* PtCo$_{2}$Si$_{6}$ (Immm, orthorhombic), (001) surface plane, film thickness 17.3 Å: PBE workfunction 4.9 eV
* L12 AuCu$_{3}$, (111) surface plane, film thickness 6.4 Å: r2SCAN workfunction 5.0 eV
* MoPt (Pmma, orthorhombic), (100) surface plane, film thickness 6.8 Å: PBE workfunction 5.1 eV
* C (R-3m, rhombohedral), nanosheet, 5-layer slab: PBE workfunction 4.3 eV [measured: C (graphene monolayer, P63/mmc): work function 4.47 eV (monolayer, UPS)]